DFT results

GGA-PBEsol run on tetragonal Hf2Si (I4/mcm) finished: calculated energy gap = 0.00 eV
HSE06@PBE run on monoclinic NaSbO2 (C2/c), (110) face, film 9.2 angstroms in thickness finished: calculated energy gap = 2.81 eV
PBEsol+D3 run on monoclinic ordered Mg0.5Cd0.5Cl2 (C2/m), 2D sheet, 2L finished: calculated energy gap = 4.23 eV
GGA-PBE run on rhombohedral GaScMgO4 (R3m) finished: calculated energy gap = 3.10 eV
GGA-PBEsol run on monoclinic Ge2SiN4 (P21/m), (010) face, film 7.6 angstroms in thickness finished: calculated energy gap = 0.81 eV
HSEsol run on chalcopyrite AgInSe2 (I-42d), (110) surface, 6.4 Å film finished: calculated energy gap = 2.23 eV; vs expt.: bulk AgInSe2 (chalcopyrite, I-42d): band gap 1.24 eV (direct)
GLLB-SC run on monoclinic Ta2ZnO6 (C2), (001) face, film 5.8 angstroms in thickness finished: calculated energy gap = 6.66 eV; vs expt.: bulk Ta2ZnO6 (Pbcn): band gap 4.36 eV
GGA-PBEsol run on IrPtSi2 (P21/m), (010) surface, 3.6 Å film finished: calculated energy gap = 0.00 eV
RPBE run on NiPdSi2, film with its surfaces parallel to the (010) planes, about 11 Å thick, orientation given in the ordered crystal's axes, with tin in place of the outermost silicon finished: calculated energy gap = 0.00 eV
GGA-PBE run on tetragonal ordered In0.5Ga0.5Se (P4/mmm), (110) face, film 8.6 angstroms in thickness finished: calculated energy gap = 0.00 eV
GGA-PBE run on orthorhombic Ga (Cmce), (010) face, film 7.8 angstroms in thickness finished: calculated energy gap = 0.00 eV; vs expt.: bulk Ga (Cmce): band gap 0 eV (a metal, no gap)
WC run on rhombohedral TaScBa2S6 (R-3), (11-20) face, film 10.6 angstroms in thickness finished: calculated energy gap = 0.82 eV
LDA run on orthorhombic BiCdS2Cl (Pnma), (001) face, film 18.8 angstroms in thickness finished: calculated energy gap = 0.89 eV
LDA run on rhombohedral MgSiN2 (R-3m), (11-20) face, film 8.5 angstroms in thickness finished: calculated energy gap = 2.45 eV; vs expt.: bulk MgSiN2 (wurtzite-type superstructure, orthorhombic, Pna21): band gap 5.6 eV (powder, X-ray absorption and emission spectroscopy)
PBE0@PBE run on orthorhombic Ga2InAs3 (Imm2) finished: calculated energy gap = 1.60 eV
GGA-PBEsol run on Ca2N, film with its surfaces parallel to the (11-20) planes, approx. thickness 9 Å, Sr instead of the outermost Ca finished: calculated energy gap = 0.00 eV
GGA-PBE run on rhombohedral TaS2 (R-3m), 2D sheet, 5L finished: calculated energy gap = 0.00 eV
GGA-PBEsol run on monoclinic Ta3Ge5Si (C2), (001) face, film 13.5 angstroms in thickness finished: calculated energy gap = 0.00 eV
PBEsol+U run on RbFeMo2O8 (P-3m1), (10-10) surface, 9.7 Å film finished: calculated energy gap = 1.03 eV
PBE+D3+SOC run on SnGeS4, sheet finished: calculated energy gap = 1.04 eV
GGA-PBEsol run on tetragonal CuTi2 (I4/mmm), (100) face, film 7.2 angstroms in thickness finished: calculated energy gap = 0.00 eV
WC run on orthorhombic ordered Zr0.5Ti0.5B2 (Immm) finished: calculated energy gap = 0.00 eV
LDA run on trigonal ordered CdS0.5Se0.5 (P3m1), (11-20) face, film 8.6 angstroms in thickness finished: calculated energy gap = 1.71 eV
GW (G₀W₀@PBE) run on GaAlO3 (R32) finished: calculated energy gap = 6.33 eV; vs expt.: GaAlO3 (alloy, R-3c): band gap 6.45 eV (film, XPS energy-loss onset)
B3LYP run on rhombohedral BiSr6Na2SbO12 (R-3) finished: calculated energy gap = 3.82 eV
vdW-DF-C09 run on CoAgAl2 (P4/mmm), (110) surface, 6.1 Å film finished: calculated energy gap = 0.00 eV
GGA-PBE run on monoclinic SnGeSi (Cm), (010) face, H-terminated 8.4 Å slab finished: calculated energy gap = 1.15 eV
GGA-PBEsol run on rhombohedral GeBiSbS4 (R3m) finished: calculated energy gap = 0.46 eV
GGA-PBEsol run on In3Ga2As5 (Imm2) finished: calculated energy gap = 0.00 eV
GGA-PBEsol run on monoclinic Al3Ga3Sb5P (Cm) finished: calculated energy gap = 0.31 eV
HSE06@PBE run on monoclinic MoW2S5Se (Cm) finished: calculated energy gap = 1.33 eV
r2SCAN+D4 run on monoclinic Bi3SbTe6 (Cm) finished: calculated energy gap = 0.35 eV